DFT results

Within PET-OMAD-S (machine-learned potential), In2SnO5 (Cmcm) is found to have a volume of 14.2 Å³ per atom.
Y2AuCu3 (P4mm) was studied in PET-OMat-S (machine-learned potential), where its volume equals 18.6 Å³ per atom.
NaGdSe2 (R-3m) (-2.4% biaxial strain in the (0001) plane, other dimensions held) was studied in PET-OMat-S (machine-learned potential), where its energy relative to the unstrained cell equals 10.71 meV/atom and its mean in-plane stress, positive in tension equals -2.787 GPa.
Within M11, LiO (P-62m) is found to have a calculated band gap of 9.91 eV. Measurements on LiO (P63/mmc) find an optical gap of 3.0 eV (powder, 295 K, UV/Vis diffuse reflectance).
Cu2In2Sn (P-3m1) was studied in HSE06 (remark: doubtful: it includes the strain energy of another functional's geometry), where its formation energy equals 0.06 eV per atom.
InAsO2 (R-3m) (on the lattice of InScO2) was studied in HSE06, where its calculated band gap equals 0.00 eV.
SrS2 (strontium disulfide) (C2/c) was studied in r2SCAN, where its highest zone-centre vibration of the computed cell equals 461.7 cm⁻¹.
Within HSE06, Sc4Al2CN (P-3m1) (on the lattice of Sc4Ga2CN) is found to have a density of states within about 0.2 eV of the Fermi level of 0.348 states/eV per atom.
Within PBEsol, HfZrAl (P6_3/mmc) is found to have a volume of 19.6 Å³ per atom.
LaCrSi2 (Cmcm) was studied in PBEsol (remark: not the ground state), where its longitudinal speed of sound in a polycrystal equals 5.814 km/s, its transverse speed of sound in a polycrystal equals 3.318 km/s and its elastic Debye temperature equals 416.6 K.
Ta2Ni2Sn (Cmmm) was studied in HISS (remark: without LO-TO splitting), where its highest zone-center phonon equals 304 cm⁻¹.
CeCuOTe (P4/nmm) was studied in PBEsol, where its density of states within about 0.2 eV of the Fermi level equals 1.621 states/eV per atom, its spin polarisation near the Fermi level equals 98.57 % and its largest spin moment on one atom equals 0.826 μB.
IrNiCu (I4mm) (at 10 GPa) was studied in PBEsol, where its lowest optical phonon at the zone centre (negative if imaginary) equals 156.1 cm⁻¹.
Within MACE-MPA-0 (machine-learned potential), MgCrCl6 (R-3) is found to have a formation energy of -1.28 eV per atom.
Within HSE03, TaMo5 (P2/m) is found to have a calculated band gap of 0.00 eV.
Zn2HgAsI3 (Pm) (+2.4% biaxial strain in the (010) plane) was studied in LDA (remark: without LO-TO splitting), where its highest zone-center phonon equals 265 cm⁻¹.
TaSiCSn (R3m) was studied in r2SCAN (remark: without LO-TO splitting), where its highest zone-center phonon equals 897 cm⁻¹.
Cs2KRuH6 (Fm-3m) was studied in PBEsol+DMFT, where its largest lasting moment of a d shell in the paramagnet equals 1.056 μB and its largest instantaneous moment of a d shell equals 1.506 μB.
Ni2PdIn (P4/mmm) was studied in r2SCAN, where its density equals 10.16 g/cm³, its mean distance to the nearest neighbour equals 2.687 Å, its lattice constant a equals 3.835 Å, its lattice constant c equals 3.764 Å and its mean distance from the Pd site to its 12 nearest neighbours equals 2.695 Å.
Within LC-ωPBE, HgZnTe2 (P3m1) is found to have a calculated band gap of 5.09 eV.
Within PET-OMAD-S (machine-learned potential), Pb5CdS6 (C2/m) is found to have a bulk modulus of 56 GPa.
Within PET-OMat-S (machine-learned potential), Zn7S2Se2Te3 (R3m) is found to have a formation energy of -0.59 eV per atom.
Within TPSSh, Sc3AlO6 (R-3) is found to have a calculated smallest direct gap of 5.690 eV.
Within r2SCAN, Hf5ZrO3 (P31m) is found to have a volume of 15.4 Å³ per atom.